Simulation summary

HSEsol gives Ni2 Ta1 W5 (P-4m2) a density of states within about 0.2 eV of the Fermi level of 0.734 states/eV per atom. DD-PBE0 gives N2 Si1 (Pa-3) (+2.4% biaxial (001) strain at constant perpendicular cell length) a theoretical band gap of 6.5 eV. r2SCAN predicts that B1 In3 N2 P2 (P3m1) (biaxially strained by -3.6% in the (0001) plane) has a volume of 16 Å³ per atom. HSE06 gives In1 O4 W1 (P-3m1) a volume of 19 Å³ per atom. In experiments on Y2O3 (Ia-3), the band gap is 5.5 eV. rMS-RPBEl gives cubic Y2O3 (Ia-3) a theoretical smallest direct gap of 4.612 eV. HSE06 gives C1 Hf6 N2 (P-31m) (biaxially strained by -1.5% in the (10-10) plane) a theoretical band gap of 0.0 eV. MACE-MPA-0 (machine-learned potential) predicts that CuMnPO5 (P-1) has a volume of 12 Å³ per atom. r2SCAN+SOC predicts that Au4 Ge1 Sb2 Sn1 (Cmmm) has a theoretical band gap of 0.0 eV. r2SCAN gives Cr6 Fe7 (R-3m) (remark: doubtful) a net moment of 0.8 μB per atom. Experiment gives RhIn (Pm-3m) a volume of 16.32 Å³/atom (diffraction). PBEsol predicts that CsCl-type RhIn (Pm-3m) has a volume of 16 Å³ per atom. SCAN+rVV10 predicts that Ni2AgCu2 (I4mm) has a density of states within about 0.2 eV of the Fermi level of 0.669 states/eV per atom, a spin polarisation near the Fermi level of -57.22 % and a largest spin moment on one atom of 0.733 μB. r2SCAN predicts that C1 Ge7 (Pmm2) (biaxially strained by +3% in the (010) plane) has a density of states within about 0.2 eV of the Fermi level of 0.067 states/eV per atom, an energy relative to the unstrained cell of 19.42 meV/atom and a mean in-plane stress, positive in tension of 5.093 GPa.